First-principles data

HgAgSI in No. 51 by HSE06+D3 -> heat of formation -0.27 eV atom⁻¹
NbCuO₃ in No. 12 by HSE06 hybrid DFT -> heat of formation -2.07 eV atom⁻¹
TaTiSr₂O₆ in No. 87 by r2SCAN meta-GGA -> heat of formation -3.34 eV atom⁻¹
FeTlF₃ in No. 65 by r2SCAN+U -> heat of formation -2.31 eV atom⁻¹
2H-tantalum disulfide by r2SCAN+rVV10 -> heat of formation -1.21 eV atom⁻¹; vs experiment: formation enthalpy -1.223 eV/atom (powder, Kubaschewski's thermochemical tables)
Os₃Ce₂CaSi₃ in No. 129 by r2SCAN meta-GGA -> heat of formation -0.64 eV atom⁻¹
Ir2Se3 in Pbcn, no spin by HSE06+D3 -> heat of formation -0.48 eV atom⁻¹
MnRe₂B₂ in No. 71 by r2SCAN meta-GGA -> heat of formation -0.23 eV atom⁻¹
PdCrO4 in Cmmm by r2SCAN meta-GGA -> heat of formation -1.29 eV atom⁻¹
AlInPt in No. 129 by r2SCAN meta-GGA -> heat of formation -0.78 eV atom⁻¹
Ba4TiSnO8 in Cmmm by r2SCAN meta-GGA -> heat of formation -2.94 eV atom⁻¹
AlNaSbCl₇ in No. 9 by DFT (PBE) -> heat of formation -1.39 eV atom⁻¹
Ta5Si3B in P63/mcm by DFT (PBE) -> heat of formation -0.64 eV atom⁻¹
VWO4 in C2/m by r2SCAN meta-GGA -> heat of formation -2.44 eV atom⁻¹
Ga₃Sc₂Fe₃S₁₂ in No. 173 by r2SCAN meta-GGA -> heat of formation -0.99 eV atom⁻¹
Bi₂Rh₃K in No. 191 by r2SCAN meta-GGA -> heat of formation -0.06 eV atom⁻¹
Ga₅IrU in No. 123 by DFT (PBE) -> heat of formation -0.43 eV atom⁻¹
YRbO₂ in No. 166 by DFT (PBE) -> heat of formation -2.69 eV atom⁻¹
GdNb2BeB5 in P63/mmc by r2SCAN meta-GGA -> heat of formation -0.73 eV atom⁻¹
InAsS₄ in No. 82 by r2SCAN meta-GGA -> heat of formation -0.31 eV atom⁻¹
FeMgKF₆ in No. 46 by r2SCAN+U -> heat of formation -3.16 eV atom⁻¹
Sr4Fe2Al2O11 in Cmmm by r2SCAN+U -> heat of formation -2.73 eV atom⁻¹
K₂CeP₂O₈ in No. 141 by r2SCAN meta-GGA -> heat of formation -2.79 eV atom⁻¹
Mn₂ZnO₃ in No. 119 by r2SCAN meta-GGA -> heat of formation -1.81 eV atom⁻¹